Calculated properties

* hexagonal Al$_2$CuTi (P-6m2, No. 187): r2SCAN meta-GGA atomic volume 14.8 Å³ per atom
* zinc-blende ZnTe, -1% biaxial strain in the (110) plane: GGA-PBEsol atomic volume 27.6 Å³ per atom [experiment: unstrained ZnTe (F-43m): volume 28.22 Å³/atom (diffraction)]
* trigonal Li$_5$NaSb$_2$ (P3m1, No. 156): GGA-PBE atomic volume 21.5 Å³ per atom
* Na (Im-3m): GGA-PBEsol atomic volume 36.3 Å³ per atom [experiment: volume 37.71 Å³/atom (5 K, diffraction)]
* trigonal Al$_2$InN$_3$ (P-3m1, No. 164): PET-MAD-S 1.6 (machine-learned potential) atomic volume 9.7 Å³ per atom
* tetragonal AlGaP$_2$ (P-4m2, No. 115): PET-OMat-S (machine-learned potential) atomic volume 20.9 Å³ per atom
* cubic molybdenum (Im-3m, No. 229): EAM (force field) atomic volume 15.6 Å³ per atom [experiment: volume 15.58 Å³/atom (diffraction)]
* MoGeSi (Fdd2): r2SCAN meta-GGA atomic volume 14.2 Å³ per atom
* hexagonal CMoNbRu (P-6m2, No. 187): PET-MAD-S 1.6 (machine-learned potential) atomic volume 13.3 Å³ per atom
* cubic C$_4$HfTa$_3$ (Pm-3m, No. 221): GGA-PBE atomic volume 11.5 Å³ per atom
* C15 Rh$_2$Sr: GGA-PBEsol atomic volume 18.5 Å³ per atom
* calcite-type zinc carbonate: r2SCAN meta-GGA atomic volume 9.4 Å³ per atom [experiment: volume 9.39 Å³/atom (diffraction)]
* α-beryllium sulfate, -1.2% biaxial strain in the (001) plane: DFT-LDA atomic volume 11.0 Å³ per atom [experiment: unstrained BeSO4 (I-4): volume 11.59 Å³/atom (diffraction)]
* A15 Nb3Ga (Pm-3n): r2SCAN meta-GGA atomic volume 17.2 Å³ per atom [experiment: volume 17.21 Å³/atom (diffraction)]
* tetragonal lead titanate, at 12 GPa: GGA-PBE atomic volume 11.9 Å³ per atom [experiment: PbTiO3 (P4mm) at ambient pressure: volume 12.66 Å³/atom (90 K, diffraction)]
* tetragonal As$_2$BGa$_2$Sb (I-4m2, No. 119): PET-OMAD-S (machine-learned potential) atomic volume 21.0 Å³ per atom
* tetragonal CuPtTiW (P4mm, No. 99): GGA-PBEsol atomic volume 14.5 Å³ per atom
* tetragonal Mg$_2$O$_3$Zn (I4/mmm, No. 139), +0.75% biaxial strain in the (001) plane: PBE+D3(BJ) atomic volume 9.6 Å³ per atom
* cubic AsLa$_4$P$_3$ (Pm-3m, No. 221): PET-OMAD-S (machine-learned potential) atomic volume 27.5 Å³ per atom
* trigonal Sb$_2$Sn$_2$Sr (P-3m1, No. 164): GGA-PBE atomic volume 34.5 Å³ per atom
* B2 RuAl (Pm-3m): GGA-PBE atomic volume 13.6 Å³ per atom [experiment: volume 13.39 Å³/atom (diffraction)]
* trigonal AlBaHSi (P3m1, No. 156), -2.4% uniaxial strain along [0001]: GGA-PBEsol atomic volume 20.0 Å³ per atom
* NaAg2 (Fd-3m), +1% biaxial strain in the (001) plane: GGA-PBEsol atomic volume 20.4 Å³ per atom [experiment: unstrained NaAg2 (Fd-3m): volume 20.72 Å³/atom (diffraction)]
* NaInO2 (R-3m): DFT-LDA atomic volume 12.0 Å³ per atom